First-principles data

Within DFT-r2SCAN, vanadium-site Rh (Rh_V) in A15 AuV3 [Pm-3n] (on 1 of 24 sublattice sites) is found to have a lattice constant a of 4.840 Å, a mean distance from the doped site to its 14 nearest neighbours of 2.818 Å and a change in volume per atom of -0.039 %.
cubic double perovskite strontium nickel molybdate was studied in DFT (LDA) (remark: doubtful: it includes the strain energy of another functional's geometry), where its energy of formation equals -2.6 eV per atom. In experiments on Sr2NiMoO6 (I4/m), the formation enthalpy is -2418 kJ/mol (powder, 298.15 K, drop solution calorimetry).
Cd substituting for Cu (site 1 of 4) in Pt4PdCu7 [P-3m1] (14.3% Cd) was studied in DFT-r2SCAN, where its lattice constant a equals 2.735 Å, its lattice constant c equals 25.68 Å, its mean distance from the doped site to its 12 nearest neighbours equals 2.827 Å and its change in volume per atom equals 4.457 %.
As substituting for Ge (site 1 of 3) in La2Ni3PtGe4 [C222] (1 in 12) was studied in DFT-PBEsol, where its density of states within about 0.4 eV of the Fermi level equals 0.608 states/eV per atom.
The (110) surface of Sr5Ca2 [C2/m] (10.6 Å film) was studied in r2SCAN+D4, where its surface energy equals 0.5 J/m².
A neutral Se vacancy (site 3 of 3) in Ba2Se3 [Cmc21] (30-atom cell, Se-rich) was studied in DFT-PBEsol, where its defect formation energy equals 0.6 eV.
Within MACE-MPA-0 (machine-learned potential), the (001) surface of ZrNbO4 [C2/m] (12.8 Å film) is found to have a surface energy of 0.6 J/m².
Within DFT-HSE06, a neutral Cu-site vacancy (V_Cu) in In3CuAgAu [C2/m] (36-atom supercell) is found to have a density of states within about 0.4 eV of the Fermi level of 0.297 states/eV per atom.
Within rev-vdW-DF2, a 2D sheet of silicon monotelluride (SiTe) [R-3m] (3L) is found to have a density of states within about 0.2 eV of the Fermi level of 0.109 states/eV per atom.
Within HSEsol, the Al3Ga2P3Sb2(010) surface [Imm2] (slab thickness = 10.1 Å) is found to have an ionization potential of 5.1 eV.
the MnLaSi(100) surface [P4/nmm] (slab thickness = 4.0 Å) was studied in DFT-PBEsol, where its surface energy equals 1.5 J/m².
Cr-site vanadium in Cr4NbHf [F-43m] (on 1 of 16 sublattice sites) was studied in DFT-PBEsol, where its density of states within about 0.4 eV of the Fermi level equals 0.719 states/eV per atom.
the AlGa2AsSe3(010) surface [Cm] (slab thickness = 9.7 Å) was studied in DFT (LDA) (remark: doubtful: the cell's symmetry or starting geometry may have kept it from a lower structure), where its electron affinity equals 4.3 eV.
Within rev-vdW-DF2, a neutral S-site vacancy (V_S) (site 3 of 4) in GeSb4S7 [P-3m1] (36-atom supercell) is found to have a mean outward shift of the defect site's first shell of neighbours of -0.179 Å and a largest shift of a host atom of 0.185 Å.
Rh2MnMg [P4/mmm] was studied in DFT-PBEsol, where its density of states within about 0.4 eV of the Fermi level equals 0.651 states/eV per atom and its largest spin moment on one atom equals 3.389 μB.
the Cr8V(100) surface [I4/mmm] (slab thickness = 12.7 Å) was studied in DFT-HSE06 (remark: doubtful: it includes the strain energy of another functional's geometry), where its surface energy equals 4.2 J/m².
Mg-site Ag (Ag_Mg) (14-fold site) in Sn2Mg6Ba [P4/mmm] (on 1 of 24 sublattice sites) was studied in DFT-PBEsol, where its substitution energy equals -0.2 eV.
Within HISS, the (110) surface of MgW4Ir5 [P4/mmm] (7.9 Å film) is found to have a work function of 5.0 eV.
Within DFT-PBEsol, a neutral In-on-Ga antisite (next to 3 As and 1 P) in In3Ga2P2As3 [Cm] (30-atom cell, from the pure elements) is found to have a defect formation energy of 0.3 eV.
Within LAK, a neutral Mo-on-Se antisite (Mo_Se) (next to 2 Mo and 1 W) in a sheet of Mo2WSe6 (27-atom supercell) (remark: doubtful) is found to have an ionization potential of 4.5 eV.
the Y4Ge2N(001) surface [I4/mmm] (slab thickness = 15.1 Å) was studied in DFT-r2SCAN, where its surface energy equals 0.9 J/m².
Co-site Cd (Cd_Co) in CoTiSi [P-62m] (on 1 of 9 sublattice sites) was studied in DFT-r2SCAN, where its substitution energy equals 2.2 eV.
Ti-site Cr (Cr_Ti) in NiAs-type titanium(II) selenide (on 1 of 18 sublattice sites) was studied in r2SCAN+rVV10 (remark: doubtful: the cells may be in different spin or electronic states, so their differences needn't come from the stated change), where its substitution energy equals 0.8 eV.
Within DFT-HSE06, a (10-11)-cut slab of rubidium hexachlorohafnate (Rb2HfCl6) (thickness ≈ 12 Å, indexed as {111} in the underlying cubic cell, Cs substituted for the outermost Rb) is found to have an electron affinity of 2.0 eV.
Ag3TeSe4 [Pmn2_1] was studied in DFT-HSE06 (remark: doubtful: it includes the strain energy of another functional's geometry), where its energy of formation equals 0.0 eV per atom.
Within BEEF-vdW, A15 V3Ge [Pm-3n] is found to have a density of states within about 0.4 eV of the Fermi level of 1.302 states/eV per atom.
Vanadium-site Mo (Mo_V) in VMgO2 [I4_1/amd] (on 1 of 8 sublattice sites) was studied in r2SCAN+D3(BJ), where its net spin moment of the cell equals 1 μB and its largest spin moment on one atom equals 2.297 μB.
Within vdW-DF3-opt2, Al-site Zr (Zr_Al) in B2 ruthenium monoaluminide (on 1 of 16 sublattice sites) is found to have a substitution energy of -0.2 eV.
the PtCo2Ir(11-20) surface [R-3m] (slab thickness = 5.3 Å) was studied in DFT-HSE06, where its net moment equals 1.4 μB per atom.
A 2D sheet of lanthanum(III) iodide (LaI3) [Cmcm] (number of layers: 1) was studied in MACE-MPA-0+D3(BJ) (machine-learned potential), where its cleavage energy equals 0.2 J/m².
A 2D sheet of ordered Hf0.25Zr0.75S2 [P2/m] (number of layers: 1) was studied in rVV10, where its energy of formation equals -1.6 eV per atom.
Within DFT-r2SCAN, Pd10Pt2AsP [I4/mmm] is found to have a density of states within about 0.4 eV of the Fermi level of 0.696 states/eV per atom and an energy of mixing from PtPd5As and PtPd5P in the P4/mmm structure of 2.742 meV/atom.